With PET-OMat-S (machine-learned potential), we obtain for InP (-3% [110] uniaxial strain, lateral dimensions fixed) (remark: without LO-TO splitting) an ω_max(Γ) of 297 cm^-1. When unstrained InP (zinc blende, F-43m) is measured, the highest zone-centre phonon is 305 cm⁻¹ (single crystal, 300 K, Raman scattering).
Calculations on BaCl2 (space group P-62m, #189) with SevenNet-l3i5+D3(BJ) (machine-learned potential) (remark: without LO-TO splitting) yield an ω_max(Γ) of 218 cm^-1.
Calculations on ZrWC2 (space group P-6m2, #187) (+2% biaxial strain parallel to (0001), zero out-of-plane strain) with PET-OMat-S (machine-learned potential) (remark: without LO-TO splitting) yield an ω_max(Γ) of 644 cm^-1.
With DFT (PBEsol), we obtain for NbTaC2 (space group P4/mmm) (remark: without LO-TO splitting) an ω_max(Γ) of 617 cm^-1.
Calculations on SiGe3 (space group P-4m2, #115) ((001) plane strained biaxially by +3.6%) with DFT (PBE) (remark: without LO-TO splitting) yield an ω_max(Γ) of 360 cm^-1.
With DFT (PBE), we obtain for Sc2GaN3 (space group I4/mmm, #139) (remark: without LO-TO splitting) an ω_max(Γ) of 619 cm^-1.
Calculations on zinc-blende CdTe (space group F-43m) (+1.6% uniaxial strain along [001], other dimensions held) with r2SCAN meta-GGA (remark: without LO-TO splitting) yield an ω_max(Γ) of 133 cm^-1. As measured, unstrained CdTe (F-43m) has a highest zone-centre phonon of 141 cm⁻¹ (Raman scattering).
With Stillinger-Weber (force field), we obtain for HgCd3S2Se2 (space group P3m1, #156) ((0001) plane strained biaxially by +3%) (remark: without LO-TO splitting) an ω_max(Γ) of 344 cm^-1.
Calculations on anatase TiO2 (space group I41/amd) with DFT (PBEsol) (remark: without LO-TO splitting) yield an ω_max(Γ) of 628 cm^-1. Measurements on it find a highest zone-centre phonon of 639 cm⁻¹ (anatase, powder, Raman).
With WC, we obtain for L10 TiGa (remark: without LO-TO splitting) an ω_max(Γ) of 269 cm^-1.
With MACE-MPA-0 (machine-learned potential), we obtain for rutile SnO2 (space group P4_2/mnm, #136) (under uniaxial strain of -1.5% in the [001] direction) (remark: without LO-TO splitting) an ω_max(Γ) of 709 cm^-1. Experiment gives unstrained SnO2 (rutile, P42/mnm) a highest zone-centre phonon of 782 cm⁻¹ (single crystal, B2g).
Calculations on Sc2InGaS6 (space group R3) with vdW-DF-cx (remark: without LO-TO splitting) yield an ω_max(Γ) of 344 cm^-1.
Calculations on cinnabar HgTe with r²SCAN+rVV10 (remark: without LO-TO splitting) yield an ω_max(Γ) of 172 cm^-1. When HgTe (zinc blende, F-43m) is measured, the highest zone-centre phonon is 116 cm⁻¹ (film, 1.5 K, resonant Raman scattering).
With PET-OMAD-S+D3(BJ) (machine-learned potential), we obtain for CdZn3O4 (space group P3m1, #156) (under uniaxial strain of +4.5% in the [0001] direction) (remark: without LO-TO splitting) an ω_max(Γ) of 580 cm^-1.
Calculations on LiSi (space group Fd-3m) with SevenNet-l3i5 (machine-learned potential) (remark: without LO-TO splitting) yield an ω_max(Γ) of 364 cm^-1.
Calculations on Ti2Fe4SnC (space group P4/mmm, #123) with SevenNet-l3i5 (machine-learned potential) (remark: doubtful: it relaxed to a cell whose proportions differ from the given one's by over 8%; without LO-TO splitting) yield an ω_max(Γ) of 295 cm^-1.
With MACE-MPA-0 (machine-learned potential), we obtain for GeSiO4 (space group P6_3, #173) (keeping the SnSiO4 lattice) (remark: without LO-TO splitting) an ω_max(Γ) of 1050 cm^-1.
Calculations on LaTaO4 (space group P-4m2, #115) (keeping the YTaO4 lattice) with SevenNet-0 (machine-learned potential) (remark: doubtful; without LO-TO splitting) yield an ω_max(Γ) of 706 cm^-1. As measured, unstrained LaTaO4 (P21/c) has a highest zone-centre phonon of 832 cm⁻¹ (polycrystal, 97.5% dense, infrared reflectivity fit).
With r2SCAN meta-GGA, we obtain for antifluorite Rb2S (space group Fm-3m) (-3% biaxial strain in the (001) plane) (remark: without LO-TO splitting) an ω_max(Γ) of 162 cm^-1.
Calculations on Cu2InScO4 (space group P-3m1, #164) with DFT-LDA (remark: without LO-TO splitting) yield an ω_max(Γ) of 751 cm^-1.
Calculations on MgZnO2 (space group Pmc2_1, #26) with DFT (PBE) (remark: without LO-TO splitting) yield an ω_max(Γ) of 531 cm^-1.
Calculations on Cd2ZnSeTe2 (space group Imm2, #44) with Stillinger-Weber (force field) (remark: without LO-TO splitting) yield an ω_max(Γ) of 290 cm^-1.
Calculations on a sheet of In2TeSe with PBE+D3(BJ) (remark: without LO-TO splitting) yield an ω_max(Γ) of 216 cm^-1.
Calculations on AuCuO4 (space group Amm2, #38) with MACE-MPA-0 (machine-learned potential) (remark: doubtful: it relaxed to a cell whose proportions differ from the given one's by over 8%; without LO-TO splitting) yield an ω_max(Γ) of 542 cm^-1.
With DFT (PBEsol), we obtain for Ga2PAs (space group P-4m2) (-0.5% biaxial strain in the (100) plane) (remark: without LO-TO splitting) an ω_max(Γ) of 360 cm^-1.
With MACE-MPA-0 (machine-learned potential), we obtain for HfGe2SiO8 (space group C222) (remark: without LO-TO splitting) an ω_max(Γ) of 839 cm^-1.
With DFT-LDA, we obtain for ZnAl2O4 spinel (space group Fd-3m, #227) (remark: without LO-TO splitting) an ω_max(Γ) of 781 cm^-1. In the lab, it shows a highest zone-centre phonon of 758 cm⁻¹ (single crystal, Raman).
Calculations on NaAuTe (space group P6_3/mmc, #194) (under uniaxial strain of -0.5% in the [0001] direction) with vdW-DF (remark: without LO-TO splitting) yield an ω_max(Γ) of 167 cm^-1.
With GFN1-xTB (tight binding), we obtain for Mo2SSe3 (space group P-3m1, #164) (remark: doubtful: it relaxed to a cell whose proportions differ from the given one's by over 8%; without LO-TO splitting) an ω_max(Γ) of 358 cm^-1.
With DFT (PBE), we obtain for hexagonal CsMgCl3 (under uniaxial strain of +0.75% in the [0001] direction) (remark: without LO-TO splitting) an ω_max(Γ) of 357 cm^-1.
Calculations on AlB5N3As3 (space group C2, #5) with GFN1-xTB (tight binding) (remark: without LO-TO splitting) yield an ω_max(Γ) of 1288 cm^-1.
Calculations on Pb5SSe4 (space group I4/mmm, #139) with DFT (PBEsol) (remark: without LO-TO splitting) yield an ω_max(Γ) of 184 cm^-1.